Simulation summary

DFT (LDA) run on EuGe2-type CaSi2, (11-20) face, 5.8 Å thick film (remark: doubtful: it includes the strain energy of another functional's geometry) finished: specific surface energy = 1.10 J/m²
DFT-PBE run on BaCu2O2 [I4_1/amd] finished: cell volume per atom = 17.0 A^3/atom; vs lab value: volume 16.48 Å³/atom (diffraction)
rVV10 run on Zr3PtS4Te4 [Pm], As incorporated on the S sublattice (As_S) (site 1 of 4), 1 in every 8 substituted finished: density of states within about 0.4 eV of the Fermi energy = 0.307 states/eV per atom
DFT-PBEsol run on B2 WMo [Pm-3m] finished: cell volume per atom = 15.5 A^3/atom
DFT-PBE run on O3-NaTiO2, neutral Na-on-Ti antisite (Na_Ti), 28-atom supercell finished: density of states within about 0.4 eV of the Fermi energy = 0.336 states/eV per atom, spin polarization near EF = 18.29 %, total spin magnetic moment of the cell = 2.37 μB, maximum local spin moment = 0.333 μB
DFT (LDA) run on AlSb, (100)-oriented film, ≈14 Å thick, Sb → P substitution at the outermost Sb sites finished: E_vac − EF = 4.54 eV
rev-vdW-DF2 run on Ge2SeTe [P2_1/m], 2D sheet, 1L finished: cleavage energy Ecl = 0.48 J/m²
DFT (LDA) run on TaNbP2 [Pc] (remark: doubtful: it includes the strain energy of another functional's geometry) finished: E_f = -1.08 eV atom⁻¹